Formula; Space group; System; experimental value; Functional; Remark; Result
ordered NbAs0.5P0.5; #44; -; -; LAK; doubtful: it includes the strain energy of another functional's geometry; energy of formation -0.8 eV/atom
AlPb2BiO6; Fm-3m; -; -; DFT-PBE; -; energy of formation -1.4 eV/atom
wurtzite SiGe; P63mc; -2.4% uniaxial strain along [0001]; -; Tersoff (force field); -; "energy relative to the unstrained cell 6.427 meV/atom; uniaxial stress, positive in tension -4.040 GPa"
CsKGe2Br6; Pm; -1% uniaxial strain along [100]; -; DFT-PBEsol; -; "energy relative to the unstrained cell 0.165 meV/atom; uniaxial stress, positive in tension -0.132 GPa"
ScAl2N3; P63mc; -; -; AM05; -; mean electron mass 0.86 m_e
Au2InGaO4; #12; -; -; vdW-DF; doubtful: it includes the strain energy of another functional's geometry; energy of formation -1.1 eV/atom
InGaAl2N4; #156; -; -; GW (G₀W₀@PBEsol); -; calculated band gap 2.0 eV
Nb2MoReS8; #25; -; -; GFN1-xTB (tight binding); -; volume 16 Å³/atom
Au4InSn; #5; (001) biaxial strain, ε = +0.8%; -; DFT-PBE; -; density of states within about 0.2 eV of the Fermi level 0.318 states/eV per atom
akimotoite (MgSiO3); R-3; +2% uniaxial strain along [0001], other dimensions held; unstrained MgSiO3 (R-3): highest zone-centre phonon = 802 cm⁻¹ (powder, 293 K, Raman spectroscopy); r2SCAN+rVV10; without LO-TO splitting; top optical phonon 783 cm-1
RuNiAl2; #225; -; -; DFT-r2SCAN; -; "elastic constant C44 129.3 GPa; Poisson's ratio (Hill average) 0.283; longitudinal speed of sound in a polycrystal 6.849 km/s; transverse speed of sound in a polycrystal 3.766 km/s; elastic Debye temperature 538.7 K"
PtTe; #166; under biaxial strain of -3.6% in the (10-10) plane, other dimensions fixed; -; r2SCAN+D3(BJ); -; "mean distance to the nearest neighbour 2.566 Å; shortest distance from Pt to its first shell of neighbours 2.566 Å; longest distance from Pt to its first shell of neighbours 2.702 Å"
EuRu2GaAs; #107; under biaxial strain of +1.5% in the (001) plane, other dimensions fixed; -; DFT-PBE; doubtful; "density of states within about 0.2 eV of the Fermi level 1.162 states/eV per atom; spin polarisation near the Fermi level 58.25 %"
AuBi2; #225; with the lattice vectors of AuIn2; -; SevenNet-0 (machine-learned potential); -; "elastic constant C11 145.6 GPa; elastic constant C12 109.0 GPa; elastic constant C44 0.17 GPa"
fluorite-type CoSi2; #225; (001) biaxial strain, ε = -2%; unstrained CoSi2 (Fm-3m): volume = 12.87 Å³/atom (diffraction); GFN1-xTB (tight binding); -; volume 14 Å³/atom
KScTi2O6; #25; -; -; SevenNet-l3i5 (machine-learned potential); without LO-TO splitting; top optical phonon 763 cm-1
YLuSi2O7; #5; -; -; DFT-PBE; -; energy of formation -3.3 eV/atom
BaB6; #221; -; -; PW91; -; calculated band gap 0.0 eV
CuAu-ordered Ga2AsSb; P-4m2; -; -; DFT-PBE; doubtful; "elastic constant C44 37.91 GPa; Poisson's ratio (Hill average) 0.270; Vickers hardness (empirical estimate) 4.199 GPa; longitudinal speed of sound in a polycrystal 4.123 km/s; transverse speed of sound in a polycrystal 2.313 km/s; elastic Debye temperature 256.0 K"
InSbSeTe2; -; sheet; -; DFT-PBE; -; lowest optical phonon at the zone centre (negative if imaginary) 21.18 cm⁻¹
Mg3Al; #221; -; -; DFT (LDA); -; "density of states within about 0.2 eV of the Fermi level 0.406 states/eV per atom; mean Fermi velocity 10.37 10⁵ m/s"
La2FeAlO6; #123; -; -; SCAN; doubtful; net moment 0.5 μB/atom
Sc5GaN6; C2/m; -; -; DFT-PBEsol; doubtful: the gap is so narrow that the bands may be inverted; mean electron mass 0.26 m_e
AlPO4; #82; (001) biaxial strain, ε = +2%; unstrained AlPO4 (phase not stated): optical gap = 8.1 eV; GW (G₀W₀@PBE); -; calculated band gap 9.0 eV